Simulation summary

1. Al4ZrGeS10 in Amm2, -0.5% biaxial strain in the (100) plane: DFT-r2SCAN cell length a 11.76 Å, unit-cell edge length b 4.751 Å, c lattice constant 11.78 Å, crystal density 2.990 g cm⁻³, average nearest-neighbor distance 2.368 Å, shortest bond length from Ge to its first coordination sphere 2.266 Å
2. PtCo2 in C2/m, monoclinic, magnetic ordering: ferromagnetic: DFT-PBEsol cell length a 8.111 Å, unit-cell edge length b 3.659 Å, c lattice constant 5.150 Å, crystal density 14.31 g cm⁻³, average nearest-neighbor distance 2.525 Å, conventional unit-cell parameter β 108.2 degrees
3. cadmium diiodide (CdI2), sheet: DFT-r2SCAN cell length a 4.287 Å, average nearest-neighbor distance 3.013 Å, vertical distance between the top and bottom atoms 3.438 Å
4. dicalcium stannate (Ca2SnO4) in Pbam, orthorhombic: DFT-HSE06 cell length a 5.746 Å, unit-cell edge length b 9.757 Å, c lattice constant 3.266 Å, crystal density 4.767 g cm⁻³, average nearest-neighbor distance 2.153 Å, shortest bond length from O to its first coordination sphere 2.025 Å [experimental value: a = 5.754, b = 9.702, c = 3.266 Å (diffraction, on the paper's own axes)]
5. ordered Nb3In0.25Al0.75 in Pmmm, orthorhombic, uniaxial strain ε = +1.5% along [010]: DFT-r2SCAN cell length a 5.182 Å, unit-cell edge length b 5.314 Å, c lattice constant 10.35 Å, crystal density 7.638 g cm⁻³, average nearest-neighbor distance 2.613 Å, shortest bond length from Nb to its first coordination sphere 2.476 Å
6. Ca3Ga4Si2 in C2/m, -1% uniaxial strain along [100]: DFT-r2SCAN cell length a 11.29 Å, unit-cell edge length b 4.154 Å, c lattice constant 8.444 Å, crystal density 3.852 g cm⁻³, average nearest-neighbor distance 2.652 Å, shortest bond length from Ga to its first coordination sphere 2.392 Å
7. C8H2Cl4O4 in C2/m, at 4.5 GPa: HSE06+D3 cell length a 7.842 Å, unit-cell edge length b 10.75 Å, c lattice constant 5.133 Å, crystal density 2.333 g cm⁻³, average nearest-neighbor distance 1.333 Å, shortest bond length from Cl to its first coordination sphere 1.688 Å
8. PtTbAs in F-43m, cubic: DFT-PBEsol cell length a 6.344 Å, crystal density 11.16 g cm⁻³, average nearest-neighbor distance 2.747 Å
9. Ag5Al4 in Immm: DFT-PBEsol cell length a 3.846 Å, unit-cell edge length b 8.673 Å, c lattice constant 8.703 Å, crystal density 7.406 g cm⁻³, average nearest-neighbor distance 2.779 Å
10. NaCuMnSe2 in Cm: DFT-r2SCAN cell length a 7.085 Å, unit-cell edge length b 4.093 Å, c lattice constant 7.145 Å, crystal density 4.799 g cm⁻³, average nearest-neighbor distance 2.579 Å, conventional unit-cell parameter β 90.05 degrees
11. sodium cyanide (NaCN) in Cc, monoclinic, 0.5 GPa: DFT-PBEsol cell length a 6.296 Å, unit-cell edge length b 3.804 Å, c lattice constant 8.395 Å, crystal density 1.712 g cm⁻³, average nearest-neighbor distance 1.598 Å, mean Na-site bond distance (CN = 8) 2.717 Å [experimental value: NaCN (cubic, Fm-3m) at ambient pressure: density = 1.595 g/cm³ (293 K)]
12. L12 triuranium silicide: DFT-r2SCAN cell length a 4.241 Å, crystal density 16.16 g cm⁻³, average nearest-neighbor distance 2.999 Å, shortest interatomic distance involving U 2.999 Å [experimental value: a = 4.346 Å (δ', Cu3Au type, phase stable above 765 C); U3Si (body-centered tetragonal, I4/mcm): density = 15.58 g/cm³ (X-ray diffraction)]
13. CuCoIrW in F-43m, cubic, 2 GPa: DFT-PBEsol cell length a 5.917 Å, crystal density 15.99 g cm⁻³, average nearest-neighbor distance 2.562 Å, shortest bond length from Ir to its first coordination sphere 2.562 Å, longest Ir bond length in the first coordination shell 2.562 Å, ΔV/V -0.691 %
14. NbTaLa2O8 in C2, monoclinic, ε_biax = +1.6% in the (100) plane: DFT-HSE06 cell length a 7.345 Å, unit-cell edge length b 11.66 Å, c lattice constant 5.245 Å, crystal density 6.707 g cm⁻³, average nearest-neighbor distance 1.968 Å, shortest bond length from O to its first coordination sphere 1.838 Å
15. MnFe4 in C2/m, +1.2% biaxial strain in the (001) plane: DFT-PBEsol cell length a 11.70 Å, unit-cell edge length b 4.009 Å, c lattice constant 2.393 Å, crystal density 8.325 g cm⁻³, average nearest-neighbor distance 2.393 Å, shortest bond length from Fe to its first coordination sphere 2.393 Å
16. Mo2TaZrS8 in Pmm2, orthorhombic, ε_biax = -1% in the (010) plane: r2SCAN+rVV10 cell length a 3.268 Å, unit-cell edge length b 12.31 Å, c lattice constant 5.712 Å, crystal density 5.208 g cm⁻³, average nearest-neighbor distance 2.432 Å, shortest bond length from Zr to its first coordination sphere 2.498 Å
17. TiRhCu2 in I4/mmm: DFT-r2SCAN cell length a 3.576 Å, c lattice constant 8.149 Å, crystal density 8.857 g cm⁻³, average nearest-neighbor distance 2.528 Å, shortest bond length from Cu to its first coordination sphere 2.528 Å, longest Cu bond length in the first coordination shell 2.711 Å
18. AlCo5IrMo in Amm2, orthorhombic, ε_biax = -0.5% in the (100) plane: DFT-r2SCAN cell length a 4.114 Å, unit-cell edge length b 5.078 Å, c lattice constant 8.844 Å, crystal density 10.96 g cm⁻³, average nearest-neighbor distance 2.464 Å, shortest bond length from Mo to its first coordination sphere 2.443 Å
19. CrCo3 in I4/mmm, -0.5% biaxial strain in the (001) plane: DFT-PBEsol (remark: doubtful) cell length a 3.430 Å, c lattice constant 6.917 Å, crystal density 9.338 g cm⁻³, average nearest-neighbor distance 2.425 Å, shortest bond length from Cr to its first coordination sphere 2.425 Å, longest Cr bond length in the first coordination shell 2.435 Å
20. Hf3Se4Te2 in C2/m: r2SCAN+D3(BJ) cell length a 14.70 Å, unit-cell edge length b 3.823 Å, c lattice constant 9.140 Å, crystal density 7.480 g cm⁻³, average nearest-neighbor distance 2.708 Å, conventional unit-cell parameter β 106.9 degrees
21. ScPt2Al in Fm-3m: DFT-r2SCAN cell length a 6.351 Å, crystal density 11.98 g cm⁻³, average nearest-neighbor distance 2.750 Å
22. lead(II) oxalate (PbC2O4) in C2/c, monoclinic, ε_biax = -0.8% in the (010) plane: r2SCAN+rVV10 cell length a 10.38 Å, unit-cell edge length b 5.364 Å, c lattice constant 7.643 Å, crystal density 5.476 g cm⁻³, average nearest-neighbor distance 1.429 Å, shortest bond length from O to its first coordination sphere 1.256 Å
23. Sc4La4Ge4CN in Cmmm, orthorhombic, uniaxial strain ε = +2.4% along [100]: DFT-r2SCAN cell length a 6.445 Å, unit-cell edge length b 15.93 Å, c lattice constant 6.273 Å, crystal density 5.425 g cm⁻³, average nearest-neighbor distance 2.569 Å, shortest bond length from Sc to its first coordination sphere 2.236 Å
24. Ga2ZnPd4Sc in P4/mmm, tetragonal, P4/mmm-ordered, unlike-pair fraction 100%: DFT-r2SCAN cell length a 4.445 Å, c lattice constant 6.117 Å, crystal density 9.281 g cm⁻³, average nearest-neighbor distance 2.679 Å